{"formula": "orthorhombic Sn2SiGeO8", "sg": "Immm", "xc": "PBE", "theoretical density [g/cm^3]": 6.040, "mean nearest-neighbour distance [Å]": 1.881, "cell length a [Å]": 6.068, "b lattice parameter [Å]": 6.433, "c-axis length [Å]": 6.566, "mean nearest-neighbour (NN) distance of silicon for a coordination number of 6 [Å]": 1.847}
{"formula": "CuAl3", "sg": "C2/m", "case": "Ga substituting for Al (next to 8 Al and 4 Cu), 1 in 27", "xc": "PET-OMat-S (machine-learned potential)", "energy of substitution [eV]": 0.09}
{"formula": "trigonal sulfur", "sg": "P3221", "xc": "r2SCAN+rVV10", "average volume per atom [Å^3/atom]": 24.7, "expt.": "S (Fddd): volume = 25.78 Å³/atom (diffraction)"}
{"formula": "orthorhombic ScMgGe2", "sg": "Amm2", "xc": "SCAN", "N(E) within ~0.4 eV of EF [states/eV per atom]": 0.431}
{"formula": "orthorhombic iron diantimonide", "sg": "Pnnm", "xc": "PBEsol", "remark": "doubtful", "N(E) within ~0.2 eV of EF [states/eV per atom]": 0.490}
{"formula": "orthorhombic zinc germanium nitride", "sg": "Pna21", "xc": "PBE", "cell length a [Å]": 5.511, "b lattice parameter [Å]": 6.496, "c-axis length [Å]": 5.249, "theoretical density [g/cm^3]": 5.869, "mean nearest-neighbour distance [Å]": 1.919, "shortest interatomic contact [Å]": 1.873, "expt.": "a = 5.45 Å (powder, neutron diffraction, on the paper's own axes)"}
{"formula": "α-zirconium", "case": "neutral single vacancy (V_Zr), calculated in a cell of 36 atoms", "xc": "PBEsol", "N(E) within ~0.4 eV of EF [states/eV per atom]": 1.111}
{"formula": "monoclinic Al3In3As5P", "sg": "Cm", "xc": "r2SCAN", "mean nearest-neighbour (NN) distance of arsenic for a coordination number of 4 [Å]": 2.552, "mean nearest-neighbour (NN) distance of phosphorus for a coordination number of 4 [Å]": 2.462}
{"formula": "trigonal InAlGaN3", "sg": "P3m1", "case": "neutral Al-on-Ga antisite defect (Al_Ga), calculated in a cell of 24 atoms", "xc": "HSE06@PBE", "computed widest gap in the density of states around EF [eV]": 2.572, "computed HOMO-LUMO energy gap ΔEHL [eV]": 2.572}
{"formula": "orthorhombic MoWC(010) surface", "sg": "P21212", "case": "thickness t = 5.2 Å", "xc": "PBE", "work function [eV]": 3.82}
{"formula": "rhombohedral In2PSb(11-20) surface", "sg": "R3m", "case": "thickness t = 4.4 Å", "xc": "PBE", "electron affinity (EA) [eV]": 3.57}
{"formula": "Sr3CaPb2Ti2O12", "sg": "P-4", "xc": "MACE-MPA-0 (machine-learned potential)", "remark": "doubtful: the cell and its end members may not have kept one structure", "mixing energy relative to Sr2PbTiO6 and Ca2PbTiO6 in the I4/m structure [meV per atom]": 1.313}